Simulation summary

[GGA-PBE] KSrCO3F (P-6m2), -0.75% uniaxial strain along [0001]: atomic volume = 16.8 A^3/atom [experiment: unstrained KSrCO3F (P-6m2): volume = 16.07 Å³/atom (293 K, diffraction)]
[PET-OMat-S (machine-learned potential)] orthorhombic MgCaAsCl (Pmm2): atomic volume = 24.9 A^3/atom
[GGA-PBEsol] NbRuAl2 (I-4m2): atomic volume = 15.0 A^3/atom
[PET-OMAD-S (machine-learned potential)] tetragonal ordered Hf₀.₅Zr₀.₅SiO₄ (I-4m2): atomic volume = 10.8 A^3/atom
[PET-MAD-S 1.6 (machine-learned potential)] tetragonal BaTiO3 (P4mm): atomic volume = 12.9 A^3/atom [experiment: volume = 12.86 Å³/atom (diffraction)]
[GGA-PBEsol] monoclinic Al₂Ni₃Ti₃ (Pm), -2% uniaxial deformation along [001]: atomic volume = 13.2 A^3/atom
[LDA] tetragonal ordered Cd₀.₅Zn₀.₅O (P-4m2): atomic volume = 13.4 A^3/atom
[PET-OMat-S (machine-learned potential)] WAl2 (Fm-3m): atomic volume = 18.9 A^3/atom
[rev-vdW-DF2] GaB5N3P3 (P-6m2): atomic volume = 13.3 A^3/atom
[GGA-PBE] Cd2STe (P3m1): atomic volume = 31.0 A^3/atom
[MACE-MPA-0 (machine-learned potential)] tetragonal silver metaniobate: atomic volume = 12.7 A^3/atom [experiment: AgNbO3 (Pbcm): volume = 12.15 Å³/atom (292 K, diffraction)]
[MACE-MPA-0 (machine-learned potential)] trigonal lanthanum gadolinium oxide (P3m1): atomic volume = 15.5 A^3/atom
[GGA-PBEsol] monoclinic Co₃PdGe₂Si₂ (Pm): atomic volume = 12.8 A^3/atom
[PET-OMAD-S+D3(BJ) (machine-learned potential)] cubic YAgCs₂Cl₆ (Fm-3m): atomic volume = 28.4 A^3/atom
[MACE-MPA-0 (machine-learned potential)] orthorhombic Ti₃CaBa₂O₉ (Cmmm): atomic volume = 12.7 A^3/atom
[GGA-PBEsol] ilmenite FeTiO₃, -1% uniaxial deformation along [0001]: atomic volume = 10.1 A^3/atom [experiment: unstrained FeTiO3 (R-3): volume = 10.53 Å³/atom (diffraction)]
[GGA-PBEsol] trigonal ordered K₁.₅Na₀.₅CrO₄ (P-3m1), +1% uniaxial deformation along [0001]: atomic volume = 15.8 A^3/atom [experiment: unstrained K1.5Na0.5CrO4 (P-3m1): volume = 15.97 Å³/atom (diffraction)]
[MACE-MPA-0 (machine-learned potential)] monoclinic cadmium metastannate (C2/m), +2.4% uniaxial deformation along [010]: atomic volume = 14.2 A^3/atom
[LDA] PbCaZr2O6 (I-42m): atomic volume = 13.1 A^3/atom
[PET-MAD-S 1.6 (machine-learned potential)] monoclinic VNb₂TaO₁₀ (Pm), -2% uniaxial deformation along [010]: atomic volume = 13.4 A^3/atom
[PET-MAD-S 1.6 (machine-learned potential)] hexagonal Ni₂AsBi (P-6m2), -1.5% (0001) biaxial strain: atomic volume = 16.5 A^3/atom
[SevenNet-l3i5 (machine-learned potential)] spinel cadmium indium selenide: atomic volume = 27.7 A^3/atom
[GGA-PBE] monoclinic Hf₂In₂O₇ (C2/m): atomic volume = 15.5 A^3/atom
[GGA-PBE] B4 magnesium monoxide: atomic volume = 12.4 A^3/atom [experiment: MgO (Fm-3m): volume = 9.33 Å³/atom (diffraction)]
[SevenNet-l3i5 (machine-learned potential)] orthorhombic ordered GaP₀.₇₅Sb₀.₂₅ (Amm2): atomic volume = 22.8 A^3/atom
[PET-OMat-S (machine-learned potential)] Fe2Co3Ni2 (I4mm), +1.2% uniaxial strain along [110]: atomic volume = 11.1 A^3/atom
[PET-OMat-S (machine-learned potential)] HfZr3O8 (Pmm2), +1.6% biaxial strain in the (100) plane: atomic volume = 11.7 A^3/atom
[GGA-PBEsol] trigonal NiRu (P3m1): atomic volume = 12.1 A^3/atom
[GGA-PBEsol] rhombohedral AlAuCdO₄ (R3m): atomic volume = 12.4 A^3/atom
[r²SCAN] monoclinic AlIn₅As₆ (Cm), -3% uniaxial deformation along [100]: atomic volume = 27.1 A^3/atom
[GGA-PBE] cubic perovskite potassium metatantalate: atomic volume = 13.1 A^3/atom [experiment: volume = 12.69 Å³/atom (298 K, diffraction)]
[rVV10] trigonal HfSTe (P3m1): atomic volume = 26.8 A^3/atom